Q: What does GGA-PBEsol give for GeLu2Rh3 (R-3m)?
A: The volume is 16.7 Å³ per atom.

Q: What does GGA-PBEsol give for IrAg2CuAl4 (P3m1) (+1.6% uniaxial strain along [11-20])?
A: The volume is 15.6 Å³ per atom.

Task: estimate the PET-OMat-S (machine-learned potential) result for NaCl-type hafnium carbide (uniaxial [110] strain of +0.5%).
Answer: volume 12.6 Å³ per atom

Q: What does DFT-LDA give for phosphorus (Amm2) (-2% biaxial strain parallel to (001))?
A: The volume is 18.4 Å³ per atom.
Measurements on unstrained P (Cmce) find a volume of 19.03 Å³/atom (293 K, diffraction).